DFT results

Within HSE06+D3(BJ), hafnium selenide (HfSe₃) (Cmcm) (at 1 GPa) is found to have a computed smallest direct gap of 1.185 eV. CF₃I₃Si (C2/m) (at 3 GPa) was studied in DD-RSH-CAM, where its computed smallest direct gap equals 4.837 eV. Within DFT-HSE06, AlB₂LuO₆ (R3̄) (+2.4% biaxial strain in the (0001) plane, other dimensions held) is found to have a computed smallest direct gap of 7.524 eV, a median energy of the optical transitions of 13.59 eV, an energy relative to the unstrained cell of 16.54 meV/atom and a mean in-plane stress, positive in tension of 11.51 GPa. barium aluminum zirconium oxide (BaAl₂ZrO₆) (P2₁/c) (-2.4% biaxial strain in the (001) plane) was studied in HSE06@PBE, where its computed smallest direct gap equals 5.753 eV. C₄H₁₀Se (P2₁) (at 3 GPa) was studied in r²SCAN+D3(BJ), where its computed smallest direct gap equals 3.732 eV. When Ba2BiNbO6 (double perovskite, R-3) is measured, the smallest direct gap is 3.24 eV (film, UV-vis transmission and reflection). Within DD-r²SCANH, barium bismuth niobium oxide (Ba₂BiNbO₆) (I4/m) is found to have a computed smallest direct gap of 3.700 eV. Within GW (G₀W₀@r²SCAN), Mg₂O₈Si₂Sn (C2/m) is found to have a computed smallest direct gap of 6.799 eV. Cs2Sn2STe2 (C2/m) was studied in DFT-HSE06, where its computed smallest direct gap equals 0.967 eV and its hole mass (harmonic mean over directions) equals 0.158 m_e. CdPbSeTe (P4/nmm) was studied in HSE12s, where its computed smallest direct gap equals 1.544 eV. Within DFT-r2SCAN, cadmium beryllium sulfide (Cd₄BeS₅) (R3m) is found to have a computed smallest direct gap of 1.765 eV. Ca2ScAgS4 (P2/m) (-1.2% uniaxial strain along [100]) was studied in WC, where its computed smallest direct gap equals 0.977 eV. PbS₃SeSn₂Zn (Cm) was studied in DFT-r2SCAN, where its computed smallest direct gap equals 0.771 eV. In experiments on Ga2Se3 (α, sphalerite, F-43m), the smallest direct gap is 2.1 eV. Within B1WC, gallium selenide (Ga₂Se₃) (P6₁) is found to have a computed smallest direct gap of 1.896 eV. Within HSE06+D3, HP1-S₂Si (P2₁/c) (+2.4% shear strain between [010] and [100]) is found to have a computed smallest direct gap of 4.529 eV, a hole mass (harmonic mean over directions) of 1.546 m_e, an energy relative to the unstrained cell of 0.238 meV/atom and a shear stress of 0.134 GPa. Within HSE06+D3, C₂Cl₄N₃P (Cmcm) (-1% uniaxial strain along [001]) is found to have a computed smallest direct gap of 4.971 eV, a hole mass (harmonic mean over directions) of 1.883 m_e, an energy relative to the unstrained cell of 0.204 meV/atom and a uniaxial stress, positive in tension of -0.197 GPa. GeMg₂O₆Ti (C2/m) (on the lattice of Mg2SnGeO6) was studied in DFT-r2SCAN, where its computed smallest direct gap equals 2.821 eV. Within DFT-HSE06, Ca3Ir2O6 (R-3c) (on the lattice of Ca3Co2O6) is found to have a computed smallest direct gap of 1.492 eV and a largest spin moment on one atom of 0.001 μB. Hf3TeS5 (P31m) was studied in HSE12, where its computed smallest direct gap equals 2.244 eV. In experiments on C (diamond), the smallest direct gap is 7.3 eV (E0' transition). In experiments on C (diamond, Fd-3m), the hole mass is 1.1 m_e (single crystal, effective mass from Hall data, natural p-type, Hall measurements). C (C2/m) was studied in DFT-HSE06, where its computed smallest direct gap equals 5.934 eV and its hole mass (harmonic mean over directions) equals 0.490 m_e. Within DFT-r2SCAN, SiSe (P63mc) (remark: doubtful: the gap is so narrow that the bands may be crossed or inverted) is found to have a computed smallest direct gap of 1.011 eV. K6Fe2O5 (Cm) was studied in mTASK, where its computed smallest direct gap equals 3.621 eV. Within DFT-PBEsol, lutetium aluminum hydride (LuAlH₆) (R3̄m) is found to have a computed smallest direct gap of 2.556 eV. Within r²SCAN0, Cd₂S₅TeZn₄ (P3) (-4.5% biaxial strain in the (0001) plane) is found to have a computed smallest direct gap of 3.485 eV. CsRbPtCl4Br2 (I-4m2) was studied in HSEsol, where its computed smallest direct gap equals 2.892 eV, its shear modulus (Hill average) equals 7.14 GPa, its Young's modulus (Hill average) equals 17.92 GPa, its elastic constant C11 equals 22.88 GPa, its elastic constant C12 equals 6.06 GPa and its elastic constant C13 equals 8.55 GPa.